DFT results

At the HISS level, C₂H₉N₄Se₄P (Cc, No. 9) shows a computed direct gap Eg,dir of 3.650 eV. According to DFT (LDA), Ti6GeSb (Pm-3) has a ΔEf of -0.47 eV/atom. According to DFT-PBEsol, Mn5Ge (P-62m) has a D(E) averaged from about 0.2 eV below to about 0.2 eV above EF of 0.936 states/eV per atom, a Hill shear modulus of 95.22 GPa, an E_Hill of 256.9 GPa, a C11 of 428.0 GPa, a C12 of 263.0 GPa and a C13 of 170.4 GPa. According to DFT-r2SCAN, ZnCd₇SeTe₇ (Pmm2, No. 25) has a mean atomic volume of 33.6 Å³ per atom. According to r²SCAN+SOC, NpFe₂ (Fd-3m, No. 227) (remark: doubtful) has a D(E) averaged from about 0.2 eV below to about 0.2 eV above EF of 1.485 states/eV per atom, a largest single-site spin moment (m_max) of 3.609 μ_B and a magnitude of the largest atomic orbital magnetic moment of 1.386 μ_B. In the lab, it shows an ordered moment of 1.05 μB (Laves phase, polycrystal, for Fe, 5 K, neutron diffraction). According to AM05, Sn₃GeTe₄ (P2/c, No. 13) (+3% uniaxial strain along [001]) has a computed band gap of 0.00 eV. At the DFT-HSE06 level, Pt₄NiAl₂Si₃ (Amm2, No. 38) shows a computed band gap of 0.00 eV. According to DFT-r2SCAN, NiPtCuAl₅ (P4mm, No. 99) has a R(589 nm) of 68.61 %, a real refractive index (589 nm) of 2.826, an optical constant k at λ = 589 nm of 4.624, a real refractive index (193 nm) of 1.108 and an optical constant k at λ = 193 nm of 2.028. According to WC, ScFeC2 (P4/nmm) has a net spin moment of 0.22 μB/atom. According to rev-vdW-DF2, Sn₂In₂Te₅ (P-3m1, No. 164) (P-3m1 order with 0% unlike pairs) has a ΔEf of -0.27 eV/atom. According to HSE12s, tin(II) iodide (Pnma, No. 62) has a computed direct gap Eg,dir of 2.627 eV. Measurements on SnI2 (layered 2H-PbI2 type (1T) monolayer, P-3m1) find a band gap of 2.9 eV (monolayer, film, scanning tunnelling spectroscopy). At the PET-MAD-S 1.6+D3(BJ) (machine-learned potential) level, KrF₃ (P2₁/c, No. 14) shows a mean atomic volume of 17.1 Å³ per atom. According to DFT-PBEsol, O3-NaCoO2 (R-3m) (+0.5% uniaxial strain along [1-100]) (remark: doubtful) has an electron band mass of 1.07 m_0. According to DFT-PBEsol, GaAsO4 (C2/m) has a ΔEf of -1.46 eV/atom. When GaAsO4 (P3121) is measured, the formation enthalpy is -240.6 kcal/mol (298 K). At the RPA@r²SCAN level, SrZrTeO₆ (P312, No. 149) shows a ΔEf of -2.54 eV/atom. At the DFT (LDA) level, Ag4CuBr5 (R3m) shows a computed band gap of 0.56 eV. At the DD-r²SCANH level, C₆H₆F₈O₆ (C2/c, No. 15) (at 3 GPa) shows a computed band gap of 9.38 eV. At the DFT-PBEsol level, LiVC₂O₆ (R-3, No. 148) shows a mean atomic volume of 9.1 Å³ per atom. According to DFT-PBEsol, InAlPAs (Pmm2) (+3% uniaxial strain along [001]) has a mean atomic volume of 24.3 Å³ per atom. According to optB88-vdW, HfS2 (P-3m1) (on the lattice of HfSe2) has a harmonic mean of the directional hole effective masses of 1.008 m_0. According to PET-OMat-S (machine-learned potential), Ti₈Ru₃Ag (P4/mmm, No. 123) has a lowest zone-centre optic mode frequency (negative when imaginary) of 52.22 cm^-1. At the rVV10 level, C₇H₃ClN₂O₂ (P-1, No. 2) (at 6 GPa) shows a mean atomic volume of 9.8 Å³ per atom. When C7H3ClN2O2 (P-1) at ambient pressure is measured, the volume is 12.91 Å³/atom (294 K, diffraction). According to evGW0@PBEsol, rhombohedral BiAlO₃ (R3c, No. 161) (+1% biaxial strain in the (10-10) plane) (remark: doubtful: the step to a band edge, which was taken from another method's bands, may not hold here) has a computed band gap of 3.98 eV. According to MACE-MPA-0 (machine-learned potential), HfAlGa₂ (P4/mmm, No. 123) has a lowest zone-centre optic mode frequency (negative when imaginary) of 101.6 cm^-1. At the PET-OMAD-S (machine-learned potential) level, Ni₂GeSi (P2₁/m, No. 11) (-2% biaxial strain in the (001) plane) shows a mean atomic volume of 12.3 Å³ per atom. According to DFT-PBEsol, NbMnNiAl (F-43m, No. 216) (on the lattice of NbMnIrAl) has a C44 of 83.08 GPa, a largest single-site spin moment (m_max) of 0.000 μ_B and a polycrystalline Poisson's ratio ν (Hill average) of 0.345. According to PBEsol+DMFT, MnCr₂SnO₆ (R3, No. 146) has a long-time d-shell moment in the paramagnet (maximum over sites) of 4.828 μ_B and a maximum short-time (τ = 0) d-shell moment of 4.844 μ_B. At the PET-MAD-S 1.6+D3(BJ) (machine-learned potential) level, C₈H₆I₂N₂ (Pca2₁, No. 29) shows a lowest zone-centre optic mode frequency (negative when imaginary) of 14.12 cm^-1. According to r²SCAN+D3(BJ), HfZrTaTe₆ (R3, No. 146) has a ΔEf of -0.79 eV/atom. At the rev-vdW-DF2 level, MoTiSSe₃ (Pm, No. 6) shows a mean atomic volume of 20.0 Å³ per atom. According to DFT-HSE06, Pb₂Zn₂SSe₃ (P3m1, No. 156) has a computed band gap of 1.40 eV. At the DFT-PBEsol level, CrRu₂Pt₆ (C2/m, No. 12) (remark: not the ground state) shows a bulk modulus B of 284 GPa.